Task: estimate the DFT-PBEsol result for SrNbO3 (Cmcm, orthorhombic).
Answer: calculated energy band gap 0.00 eV

Task: estimate the SCAN result for HfTiSi2 (P21/m).
Answer: DOS within ~0.2 eV of EF 0.259 states/eV per atom

Task: estimate the DFT-PBEsol result for layered LiTiO2 (R-3m) (+1.6% uniaxial strain along [1-100]).
Answer: volume per atom 8.9 A^3/atom

Q: What does DFT-PBEsol give for La5ScO9 (P3m1, trigonal)?
A: The E_form is -3.47 eV per atom.

Q: What does DFT-PBEsol give for In2NP (P3m1) (remark: without LO-TO splitting)?
A: The maximum zone-center phonon frequency (no LO-TO splitting) is 487 cm⁻¹.

Q: What does rev-vdW-DF2 give for YFe5 (P6/mmm, hexagonal) (remark: doubtful: it includes the strain energy of another functional's geometry)?
A: The E_form is -0.07 eV per atom.

Q: What does PBE+D3 give for SnSiO4 (Cmmm, orthorhombic)?
A: The volume per atom is 10.2 A^3/atom.

Task: estimate the DFT (LDA) result for delta-MoN (P63mc) (-1.5% biaxial strain in the (0001) plane).
Answer: calculated energy band gap 0.00 eV
In experiments on unstrained MoN (hexagonal, ordered, P63mc), the band gap is 0 eV (a metal, no gap).

Task: estimate the SevenNet-l3i5 (machine-learned potential) result for PtIrSi (F-43m, cubic).
Answer: compression modulus 233 GPa

Q: What does DFT-r2SCAN give for BiAs3Se2Te4 (Imm2, orthorhombic) (lattice parameters set to BiP3Se2Te4 values)?
A: The average distance from each atom to its closest neighbor is 2.855 Å and the average distance from the As site to its 6 nearest neighbors is 2.916 Å.

Q: What does DFT-PBE give for RuCo (R-3m, rhombohedral)?
A: The magnetization M is 0.00 μB/atom.

Q: What does DFT-PBEsol give for a sheet of Hf2TiSe6 (+2% uniaxial strain in its plane, at right angles to a shortest lattice vector)?
A: The average distance from each atom to its closest neighbor is 2.585 Å, the geometric thickness (center to center of the outermost atoms) is 3.102 Å, the smallest first-neighbour distance of selenium is 2.562 Å, the first-shell Se bond distance (max.) is 2.655 Å and the in-plane strain perpendicular to the loading direction is -0.386 %.

Q: What does DFT-PBEsol give for Pt3Ni4Ge3Si (P3m1, trigonal) (+0.8% biaxial strain parallel to (0001))?
A: The DOS within ~0.4 eV of EF is 0.453 states/eV per atom, the energy difference ΔE with respect to the unstrained lattice is 0.960 meV atom⁻¹ and the ⟨σ∥⟩ (tension positive) is 1.346 GPa.

Q: What does DFT (LDA) give for Ge2Ga2Te5 (P-3m1, trigonal)?
A: The volume per atom is 25.0 A^3/atom.

Q: What does DFT-PBE give for Ni3In2Sb2 (Cm, monoclinic)?
A: The lattice constant a is 12.39 Å, the b-axis length is 4.069 Å, the c is 5.291 Å, the mass density is 8.361 g cm⁻³, the average distance from each atom to its closest neighbor is 2.597 Å and the interaxial angle β in the conventional cell is 104.9 deg.

Task: estimate the DFT-r2SCAN result for Hf2AlN3 (Immm) (at 12 GPa).
Answer: calculated energy band gap 0.00 eV

Q: What does PET-OMAD-S (machine-learned potential) give for Ga3P2As (P3m1, trigonal)?
A: The lowest q = 0 optical phonon frequency ν_opt (minus sign if imaginary) is 59.22 cm⁻¹.

Task: estimate the revPBE result for InGaN2 (P-4m2, tetragonal) (remark: doubtful: the gap is so narrow that the bands may be crossed or inverted).
Answer: calculated energy band gap 0.14 eV
In the lab, In0.5Ga0.5N (alloy, wurtzite, P63mc) shows a band gap of 1.75 eV (film, 295 K, optical absorption).

Task: estimate the PET-OMAD-S (machine-learned potential) result for ZrMo3C2N2 (P-3m1, trigonal) (+3% equibiaxial strain in (11-20), other strain components zero).
Answer: energy difference ΔE with respect to the unstrained lattice 41.42 meV atom⁻¹ and ⟨σ∥⟩ (tension positive) 19.19 GPa

Task: estimate the DFT-r2SCAN result for Cd7Sn (P4/mmm, tetragonal).
Answer: DOS within ~0.2 eV of EF 0.353 states/eV per atom

Q: What does DFT-r2SCAN give for TiMo3CN3 (P3m1) (-2.25% biaxial strain in the (11-20) plane)?
A: The DOS within ~0.4 eV of EF is 0.418 states/eV per atom and the ⟨σ∥⟩ (tension positive) is -17.12 GPa.

Q: What does SevenNet-l3i5 (machine-learned potential) give for Pd3In2PCl (R3m)?
A: The second-order elastic constant C44 is 15.15 GPa.

Task: estimate the DFT-PBE result for HfNiZn5 (P4/mmm, tetragonal).
Answer: mass density 8.435 g cm⁻³, average distance from each atom to its closest neighbor 2.560 Å, lattice constant a 4.189 Å, c 6.329 Å and Zn-site bond distance averaged over the first neighbor shell 2.798 Å

Q: What does rSCAN give for a 2D form of WNbS4?
A: The DOS within ~0.2 eV of EF is 0.406 states/eV per atom.